* TaInS2(11-20) slab (P-6m2, hexagonal), 9.8 Å slab: PBEsol surface energy 1.23 J/m2
* Ga6PSb5 (P1, triclinic), neutral Ga antisite on the Sb site (site 5 of 5), vs. pure elements, 24 atoms/cell: LDA formation energy 0.91 eV
* Ca2Sn (Pnma): r2SCAN (remark: doubtful: it includes the strain energy of another functional's geometry) formation energy -0.76 eV/atom
* TiAl3O6 (R3, rhombohedral): HSE06 largest spin moment on one atom 0.688 μB
* MgZnGa4O8 (F-43m): PBEsol density 5.648 g/cm³, mean distance to the nearest neighbour 1.979 Å, lattice constant a 8.359 Å, mean distance from Zn to its 4 nearest neighbours 1.974 Å, mean distance from Mg to its 4 nearest neighbours 1.971 Å
* wurtzite magnesium telluride(11-20) slab, 6.8 Å slab: LDA electron affinity 3.51 eV
* ordered InSe0.5S0.5 (P-3m1, trigonal), two-dimensional (2D) nanosheet, 1-layer: LDA hole mass (harmonic mean over directions) 3.849 m_e
* ScHf3, film with its surfaces parallel to the (0001) planes, roughly 10 Å in thickness, outermost Hf sites occupied by Ta: PBEsol work function 3.86 eV
* BiSb3SSe5 (Cm, monoclinic): PBE+D3(BJ) hole mass (harmonic mean over directions) 0.341 m_e
* brucite MgH2O2, two-dimensional (2D) nanosheet, 5L: optB86b-vdW electron affinity 1.59 eV
* ordered W0.5Mo0.5 (Cmmm, orthorhombic), neutral interstitial H, simulation box of 32 atoms: PBE largest shift of a host atom 0.070 Å
* In2Ga3AlN6 (Pm, monoclinic), neutral Ga vacancy (site 2 of 3), simulation box of 24 atoms: PBE (remark: doubtful: the moment doesn't fit the electron count, so bands are partly filled on this k-mesh) net spin moment of the cell 1.749 μB, largest spin moment on one atom 0.444 μB
* MoPt2-type VPt2(001) slab, 16.8 Å slab: WC density of states within about 0.2 eV of the Fermi level 1.047 states/eV per atom
* ScAuGe(10-10) slab (P6_3mc, hexagonal), 7.5 Å slab: PBEsol mean distance to the nearest neighbour 2.656 Å, distance between the film's outermost nuclei 6.183 Å, shortest distance between two atoms 2.562 Å
* ordered AlP0.5As0.5 (P3m1, trigonal): LDA volume 21.1 Å³/atom
* ordered Cd0.5Zn0.5Te (P3m1, trigonal): HSEsol calculated widest gap near the Fermi level 1.554 eV, calculated gap between filled and empty levels 1.554 eV
* BiSbSeTe2 (R3m, rhombohedral): optB88-vdW (remark: without LO-TO splitting) highest zone-center phonon 162 cm-1
* InAl2PAs2 (Imm2, orthorhombic): PBE formation energy -0.42 eV/atom
* ordered In0.5Ga0.5S (R3m, rhombohedral), two-dimensional (2D) nanosheet, 1-layer: PBE+D3(BJ) cleavage energy 0.29 J/m2
* Sb3GaSe4Te2, Br replacing Se (site 1 of 4) in a sheet, 1 of 8 replaced: HSE06 (remark: doubtful) work function 4.38 eV
* Ga3Al2AsSb4 (Cm): PBEsol calculated band gap 0.55 eV
* Ni2PAsS2 (P2_1, monoclinic): PBE shortest distance between two atoms 2.173 Å
* hexagonal germanium(IV) oxide(0001) slab, 9.4 Å slab: LDA electron affinity 5.37 eV
* InAl2P3 (I-4m2), Ge substituting for In, 1 in 5: PBEsol (remark: doubtful) net spin moment of the cell 0.364 μB, largest spin moment on one atom 0.035 μB
* Sc2SeTe2 (R-3m, rhombohedral), two-dimensional (2D) nanosheet, 3L: PBE+D2 work function 5.09 eV
* MgGa3 (P6_3/mmc, hexagonal), Pb replacing Mg, 1 of 6 replaced: r2SCAN (remark: doubtful) mean distance from the doped site to its 12 nearest neighbours 3.203 Å, change in volume per atom 5.399 %
* CoSi2, (110) film, about 9 Å thick, with Mo for the outermost Si: optB88-vdW work function 5.29 eV
* α-NaFeO2-type potassium bismuth disulfide(11-20) slab, 8.2 Å slab: HSE06@PBE electron affinity 2.16 eV
* CdI2-type iron dibromide: rev-vdW-DF2 lattice constant a 3.674 Å, lattice constant c 6.214 Å, density 4.930 g/cm³, mean distance to the nearest neighbour 2.602 Å, mean spacing of the layers 6.214 Å [experiment: a = 3.78 Å, density = 4.636 g/cm³ (C6)]
* YCl (R-3m), sheet, 2 layers: LDA (VWN) density of states within about 0.2 eV of the Fermi level 1.558 states/eV per atom
* ordered In0.75Ga0.25N (Pm, monoclinic), Si replacing N (site 4 of 4), with 6.25% silicon: LDA lattice constant a 5.639 Å, lattice constant b 3.399 Å, lattice constant c 6.072 Å, mean distance from the doped site to its 4 nearest neighbours 2.421 Å, change in volume per atom 3.691 %
* SiSeS (Ima2): PBE+D3(BJ) density 3.011 g/cm³, mean distance to the nearest neighbour 2.195 Å, lattice constant a 5.669 Å, lattice constant b 5.591 Å, lattice constant c 9.681 Å, mean distance from Se to its 2 nearest neighbours 2.286 Å [experiment: SiSeS (phase not stated): density = 2.63 g/cm³ (orthorhombic, shock-synthesised)]